DFT results

Crystal; Symmetry; Case; Functional; Remark; Result; observed
Y2CdP2Br2; R3m; +1.5% biaxial strain in the (0001) plane; TPSS; -; calculated lowest direct bandgap 0.628 eV; -
h-BN; P63/mmc; +2.4% uniaxial strain along [11-20]; rev-vdW-DF2; -; "cell length a 2.517 Å; c-axis lattice parameter 6.596 Å; density 2.245 g/cm³; nearest-neighbor distance averaged over all atoms 1.451 Å; smallest first-neighbour distance of boron 1.451 Å; maximum distance from B to its first-shell neighbors 1.471 Å"; "unstrained BN (hexagonal (h-BN), P63/mmc): density 2.18 g/cm³; unstrained BN (hexagonal, P63/mmc): a = 2.5, c = 6.66 Å (298 K)"
CrN; I4/mmm; -0.5% biaxial strain in the (001) plane; GGA-PBEsol; doubtful; D(E) averaged from about 0.4 eV below to about 0.4 eV above EF 0.647 states/eV per atom; -
ordered W0.5Mo0.5RuCo2; Amm2; -; WC; -; D(E) averaged from about 0.2 eV below to about 0.2 eV above EF 0.777 states/eV per atom; -
Ga5AlAs6; P-4m2; at 6 GPa; HSE06@PBE; -; calculated electronic band gap 1.88 eV; -
In3Sc3YN7; R3m; -; r2SCAN meta-GGA; -; calculated lowest direct bandgap 2.005 eV; -
NbMo3Si3Ge; Pm; -; PET-OMat-S (machine-learned potential); -; atomic volume 15.5 Å^3/atom; -
ordered Hg0.5Zn0.5S; P3m1; -; SevenNet-l3i5 (machine-learned potential); without LO-TO splitting; highest-frequency Γ mode without LO–TO splitting 310 1/cm; -
VSSe; -; ultrathin sheet, +0.5% biaxial strain in its plane; GGA-PBE; without LO-TO splitting; highest-frequency Γ mode without LO–TO splitting 401 1/cm; -
fluorite-type CuAl2; -; -1.5% biaxial strain in the (001) plane; PET-OMat-S (machine-learned potential); -; atomic volume 15.8 Å^3/atom; unstrained CuAl2 (I4/mcm): volume 14.96 Å³/atom (diffraction)
ZnSiO3; C2/m; -; rigid-ion Morse (force field); "doubtful: it relaxed to a cell whose proportions differ from the given one's by over 8%; without LO-TO splitting"; highest-frequency Γ mode without LO–TO splitting 967 1/cm; -
Ga2Mn3V3N2; P-4m2; -1.5% biaxial strain in the (110) plane; GGA-PBEsol; -; calculated electronic band gap 0.00 eV; -
Al2ZnS2Se2; Cmm2; -; SevenNet-0+D3(BJ) (machine-learned potential); -; atomic volume 21.8 Å^3/atom; -
In3Au2AlSb6; C222; on the lattice of In3Ga2AlSb6; r2SCAN meta-GGA; -; "nearest-neighbor distance averaged over all atoms 2.712 Å; mean distance d_avg of the 4 nearest atoms from the Au site 2.674 Å"; -
Sb2PAs; P-4m2; -; HSE06 hybrid DFT; -; calculated electronic band gap 0.00 eV; -
TiSn3S8; R-3m; +1.5% biaxial strain in the (0001) plane; GGA-PBEsol; -; "total energy per atom referenced to zero strain 2.439 meV per atom; avg. in-plane stress (+ = tension) 1.218 GPa"; -